- cubic cesium strontium trifluoride (Pm-3m, No. 221): GGA-PBE bulk modulus 39 GPa
- trigonal cadmium mercury zinc sulfide CdHgZnS3 (P3m1, No. 156), (11-20) face, 8.2 Å thick film: GGA-PBE theoretical band gap 1.42 eV
- monoclinic BiSb3Se2Te4 (Cm, No. 8), freestanding sheet, 1-layer: PBE+D3(BJ) cleavage energy 0.43 J/m²
- tetragonal Y-Ti-Ga compound YTi2Ga4 (I4/mmm, No. 139), (101) face, 4.2 Å thick film: r²SCAN work function 4.46 eV
- cubic zirconium platinum silicide ZrPtSi (F-43m, No. 216), (110) face, 10.7 Å thick film: PET-OMAD-S (machine-learned potential) surface energy 2.08 J/m²
- Cs2S3 (Cmc21): PW91 theoretical smallest direct gap 1.440 eV
- monoclinic ordered Ge0.5Si0.5O2 (Pc, No. 7), (010) face, 7.1 Å thick film: rigid-ion Morse (force field) (remark: doubtful) surface energy 2.01 J/m²
- trigonal GaAl2P2As (P3m1, No. 156), neutral antisite arsenic on the gallium sublattice, pure-element reservoirs, 24-atom supercell: LDA (remark: doubtful: it includes the strain energy of another functional's geometry) defect formation energy 2.02 eV
- rhombohedral ordered Sn0.25Si0.25Ge0.5 (R3m, No. 160): GGA-PBEsol lattice constant a 4.120 Å, lattice constant c 20.27 Å
- cubic thorium hexaboride (Pm-3m, No. 221): SevenNet-0 (machine-learned potential) volume 9.9 Å³ per atom [measured: volume 9.80 Å³/atom (diffraction)]
- tetragonal zinc aluminum indium selenide ZnAlInSe4 (I-4, No. 82), neutral aluminum vacancy, 35-atom host supercell: r2SCAN+rVV10 net spin moment of the cell 3 μB, largest spin moment on one atom 0.342 μB
- cubic hafnium cobalt germanide Hf4Co7Ge6 (Im-3m, No. 229), zirconium-on-hafnium substitution, 25% Zr-doped: GGA-PBEsol density of states within about 0.4 eV of the Fermi level 0.492 states/eV per atom
- orthorhombic ordered Hf0.5Ti0.5O2 (Pmc21, No. 26), tantalum-on-hafnium substitution, substitution level 1/4: r²SCAN (remark: doubtful) net spin moment of the cell 1 μB, largest spin moment on one atom 0.201 μB
- trigonal Sc9B3InSn2 (P-3m1, No. 164): GGA-PBEsol density of states within about 0.4 eV of the Fermi level 0.466 states/eV per atom, energy of mixing from Sc3BIn and Sc3BSn in the Pm-3m structure -5.672 meV/atom
- orthorhombic scandium niobium silicide ScNbSi2 (Pmc21, No. 26): GGA-PBE lattice constant a 3.729 Å, lattice constant b 5.186 Å, lattice constant c 6.788 Å, density 4.909 g/cm³, mean distance to the nearest neighbour 2.545 Å, shortest distance between two atoms 2.424 Å
- monoclinic potassium sodium indium phosphide K2NaInP2 (C2/c, No. 15), tin-on-indium substitution, substitution level 1/4: PBEsol+D3 (remark: doubtful: it includes the strain energy of another functional's geometry) substitution energy 0.88 eV
- monoclinic Ti-Mo compound TiMo5 (P2/m, No. 10), (100) face, 10.9 Å thick film: GGA-PBEsol theoretical band gap 0.00 eV
- trigonal scandium indium aluminum nitride ScIn2Al3N6 (P31m, No. 157), (10-10) face, 4.9 Å thick film: GGA-PBEsol mean distance to the nearest neighbour 1.894 Å, distance between the film's outermost nuclei 3.398 Å, shortest distance between two atoms 1.803 Å
- gamma-titanium monoaluminide, (110) face, 14.0 Å thick film: LDA density of states within about 0.2 eV of the Fermi level 1.001 states/eV per atom
- Ti2TaRuAl8 (Amm2): r²SCAN density of states within about 0.4 eV of the Fermi level 0.460 states/eV per atom
- trigonal PbSiGe2 (P3m1, No. 156), (11-20) face, 4.2 Å thick film: GGA-PBEsol mean distance to the nearest neighbour 2.439 Å, distance between the film's outermost nuclei 2.804 Å, shortest distance between two atoms 2.350 Å
- 1T-titanium disulphide, +3% biaxial strain in the (0001) plane: r2SCAN+rVV10 density of states within about 0.4 eV of the Fermi level 0.140 states/eV per atom
- KNaF2 (R-3m), (11-20) surface, 8.7 Å film: HSE06@PBE electron affinity 0.87 eV
- germanium, neutral germanium vacancy, pure-element reservoirs, 32-atom supercell: GGA-PBEsol defect formation energy 2.49 eV [measured: Ge (Fd-3m): vacancy formation energy 2.01 eV]